Simulation summary

7e15 cm⁻³ doped 4H-BP of thickness 20 µm by DFT (PBEsol) -> energy of formation from the binary constituents 2.0 meV/atom
NV⁻ center in 3C-SiC with one side and two back Sn atoms under (+2, +2, −1)% strain by r2SCAN hyperfine tensor -> electron–nuclear dipolar coupling b for the ¹³C nucleus at C1 17.6 MHz
CdO₈P₂Pb₂ (C2/c, No. 15) by r2SCAN+rVV10 -> density 7.05 g/cc, decomposition energy (negative if stable) 12 meV/atom, atomisation energy per atom 4.95 eV per atom
LaPdY₂ (Pnma, No. 62), H interstitial defect (Hᵢ) by DFT (r2SCAN) -> H–host binding energy for a single guest atom 1.01 eV, effective volume of one added hydrogen atom 1.9 Å^3, M_tot(host cell + one H atom) − M_tot(host cell) -0.81 μ_B
LaAuSi (P63/mmc), (10-12) surface by DFT (PBE) -> WF 3.4 eV
Ge₂Mn₂Rh (P6̄m2, No. 187) by DFT (r2SCAN) -> calculated VBM–CBM gap 0.0 eV
m-LaNbO₄ by r2SCAN+rVV10 -> volume per atom 14 Å³/atom; vs measured: volume = 13.95 Å³/atom (diffraction)
N₂SrU (R3̄m, No. 166) by DFT (r2SCAN) (remark: the magnetic order is undecided) -> total magnetic moment per atom 0.0 μB per atom
BrCuSe₂ (P2₁/c, No. 14) by r2SCAN+rVV10 -> total magnetic moment per atom 0.0 μB per atom
BaLa₂O₅Pd (P4/mbm, No. 127) by r2SCAN, with faces that a learned potential relaxed and DFT didn't -> formation energy of a 5 nm nanoparticle from MLIP-relaxed slabs (no DFT relaxation) -2.714 eV per atom
B₂RuY(101) slab (Pnma, No. 62) by DFT (PBE) -> WF 2.5 eV
MgRh₃Te₆ (P3̄1c, No. 163) by DFT (r2SCAN) -> calculated VBM–CBM gap 0.0 eV